## rock-salt europium monosulfide (#225)
r2SCAN+rVV10, at 300 K with vibrations results
average volume per atom: 25.2 Å³/atom
lab value: volume 26.58 Å³/atom (diffraction)

## rubidium graphite (RbC8) (#70)
DFT (LDA) results
average volume per atom: 12.7 Å³/atom

## Ba3Tb2P4S16 (#60)
DFT (r2SCAN) results
lattice constant a: 19.290 Å
lattice constant b: 10.357 Å
lab value: a = 19.113, b = 10.261, c = 12.616 Å (293 K, diffraction, on the paper's own axes)

## γ-caesium lead iodide
optB86b-vdW results
average volume per atom: 46.5 Å³/atom
lab value: volume 44.51 Å³/atom (295 K, diffraction)

## lanthanum hexaboride (LaB6) (#221)
HSE06+D3 results
theoretical energy band gap: 0.00 eV

## sulvanite Cu3VS4 (P-43m), on the r2SCAN structure
hybrid DFT (HSE06) results
theoretical direct gap Eg^dir: 2.38 eV

## manganese tetraboride (MnB4) (#14)
LAK results
average volume per atom: 7.3 Å³/atom
lab value: MnB4 (C2/m): volume 7.33 Å³/atom (diffraction)

## δ-niobium mononitride
PET-OMATPES (a learned potential that was trained on r2SCAN), at its own relaxed structure and not DFT's results
enthalpy of formation: -0.96 eV/atom
lab value: NbN (hexagonal): formation enthalpy -56.8 kcal/mol

## C14 zirconium dialuminide
DFT-PBE results
average volume per atom: 17.7 Å³/atom

## dhcp lanthanum (#194)
rev-vdW-DF2 results
spin contribution to the La magnetic moment: 0.00 Bohr magnetons

## rock-salt NbC (Fm-3m)
DFT-PBEsol results
elastic stiffness c33: 718 GPa
elastic stiffness c44: 176 GPa
elastic stiffness c66: 176 GPa
lab value: C44 150 GPa (rock salt, single crystal)

## ytterbium(II) chloride (YbCl2) (#61)
B3LYP results
enthalpy of formation: -2.56 eV/atom
lab value: formation enthalpy -191.1 kcal/mol, or -2.762 eV/atom (298 K)

## monoclinic cupric fluoride
DFT-PBEsol results
spin contribution to the Cu magnetic moment: 0.59 Bohr magnetons
lab value: ordered moment 0.75 μB (monoclinic distorted rutile, for Cu, neutron powder diffraction)

## CaC2 (I4/mmm)
rVV10 results
lattice constant a: 3.870 Å
unit cell dimension c: 6.384 Å
lab value: a = 3.87, c = 6.37 Å (C11, CaC2 type, form stable below 480 C)

## HoAu2 (#139)
DFT-PBE results
average volume per atom: 21.0 Å³/atom
lab value: volume 20.15 Å³/atom (diffraction)

## tetragonal LuLF
r2SCANh results
elastic stiffness c33: 186 GPa
elastic stiffness c44: 43.8 GPa
elastic stiffness c66: 22.8 GPa

## ZnB12O14(OH)10 (P21/c)
rev-vdW-DF2 results
lattice constant a: 11.522 Å
lattice constant b: 8.584 Å
unit cell dimension c: 8.690 Å
unit cell parameter beta: 102.54 degrees

## rock-salt NaCl (Fm-3m)
r2SCAN0 results
K0: 28 GPa
lab value: bulk modulus 25.2 GPa (single crystal, 310 K, from single-crystal elastic constants)

## La4FeSb2Se10 (#57)
PBE0 results
spin contribution to the Fe magnetic moment: 3.42 Bohr magnetons

## YNiGe3 (#65)
vdW-DF-cx results
enthalpy of formation: -0.65 eV/atom

## CeCu2Si2 (I4/mmm)
DFT (r2SCAN) results
enthalpy of formation: -0.62 eV/atom

## DyNiSb (#216)
LAK results
average volume per atom: 21.9 Å³/atom
lab value: volume 20.92 Å³/atom (diffraction)

## argyrodite-type Ag7AsS6
PBE0 results
theoretical direct gap Eg^dir: 2.26 eV

## hexagonal dinickel phosphide
r2SCANh results
spin contribution to the Ni magnetic moment: 0.00 Bohr magnetons

## pyrite-type PtSb2 (Pa-3)
r2SCAN+D4 results
average volume per atom: 22.7 Å³/atom
lab value: volume 22.28 Å³/atom (diffraction)

## NaCl-type cesium fluoride
revPBE results
isotropic shear modulus: 7.95 GPa
polycrystalline Young's modulus E: 20.4 GPa
effective isotropic Poisson ratio: 0.284
elastic stiffness c11: 26.2 GPa
elastic stiffness c12: 10.6 GPa
elastic stiffness c13: 10.6 GPa
lab value: shear modulus 9.61 GPa (NaCl structure, polycrystal, 298 K, Voigt-Reuss-Hill average of single-crystal constants, from single-crystal elastic constants), Young's modulus 25.41 GPa (NaCl structure, polycrystal, 298 K, Voigt-Reuss-Hill average of single-crystal constants, from single-crystal elastic constants), Poisson's ratio 0.323 (NaCl structure, polycrystal, 298 K, Voigt-Reuss-Hill average of single-crystal constants, from single-crystal elastic constants), C11 44.06 GPa (NaCl structure, single crystal, 298 K, adiabatic, ultrasonic), C12 12.45 GPa (300 K)

## dimercury dichloride (HgCl) (#139)
DFT-PBE results
lattice constant a: 4.780 Å
unit cell dimension c: 11.046 Å
lab value: a = 4.48, c = 10.906 Å

## tolbachite (cupric chloride) (#12)
RPBE results
theoretical direct gap Eg^dir: 0.77 eV

## bixbyite In2O3 (Ia-3)
PBE0 results
theoretical direct gap Eg^dir: 3.33 eV
lab value: optical gap 3.75 eV (undoped)

## B2 thallous bromide
SCAN results
isotropic shear modulus: 10.6 GPa
polycrystalline Young's modulus E: 28.1 GPa
effective isotropic Poisson ratio: 0.322
elastic stiffness c11: 45.5 GPa
elastic stiffness c12: 16.7 GPa
elastic stiffness c13: 16.7 GPa
lab value: shear modulus 8.96 GPa (CsCl type, single crystal, 298 K, Hill average of single-crystal constants, ultrasonic pulse), Young's modulus 23 GPa, Poisson's ratio 0.32, C11 37.8 GPa (cubic, single crystal, 293 K), C12 14.8 GPa (single crystal, 293 K, ultrasonic)

## cesium tetrachloromercurate (Cs2HgCl4) (#62)
MS2 results
remark: from a calculation that gave no moduli
elastic stiffness c11: 29.0 GPa
elastic stiffness c12: 7.2 GPa
elastic stiffness c13: 6.3 GPa
elastic stiffness c33: 10.9 GPa
elastic stiffness c44: -1.4 GPa
elastic stiffness c66: 2.4 GPa

## baryte (barium sulfate)
LAK results
isotropic shear modulus: 19.1 GPa
polycrystalline Young's modulus E: 52.0 GPa
effective isotropic Poisson ratio: 0.362
elastic stiffness c11: 101 GPa
elastic stiffness c12: 58.8 GPa
elastic stiffness c13: 36.1 GPa
lab value: shear modulus 23.8 GPa (barite), Young's modulus 57.8 GPa (barite, polycrystal, natural massive barite), Poisson's ratio 0.33 (barite, isotropic polycrystalline average)